r2SCAN+U predicts that CoPdF6 [R-3] has a site moments (Co) of 2.64 μB.

r2SCAN+rVV10 predicts that C7H6Cl2N4 [P21/c] has an energy above hull of 360 meV/atom, a cohesive energy of 4.72 eV/atom and a density of 1.66 g/cm³.

r2SCAN+U+rVV10 predicts that C2H9N2O5PTi [P21/c] has a mean Bader basin volume (N) of 12.6 Å³, a mean Bader basin volume (H) of 4.0 Å³, a mean Bader basin volume (Ti) of 7.0 Å³, a mean Bader basin volume (C) of 7.5 Å³, a mean Bader basin volume (P) of 2.8 Å³ and a mean Bader basin volume (O) of 15.2 Å³.

r²SCAN predicts that Gd7Pd3 [P63mc] has a volume of 27.7 Å³ per atom. As measured, it has a volume of 27.07 Å³/atom (diffraction).

r2SCAN+rVV10 predicts that Ba2ScGaTe5 [Cmc21] has a mean Bader basin volume (Ba) of 28.2 Å³, a mean Bader basin volume (Sc) of 12.2 Å³, a mean Bader basin volume (Ga) of 17.9 Å³ and a mean Bader basin volume (Te) of 44.3 Å³.

r2SCAN+rVV10 gives C7H11N3O4 [P21] an electron mass (along b) of 9.1 m_e and an electron mass (normal to the bc plane) of 11 m_e.

r²SCAN gives Sc3RhIn2AlGe2 [Amm2] a bulk modulus of 102 GPa.

r²SCAN predicts that Sr3Mn2Cu2As4 [P-3m1] has an energy above hull of 0.0 meV/atom, a cohesive energy of 3.77 eV/atom and a density of 5.32 g/cm³.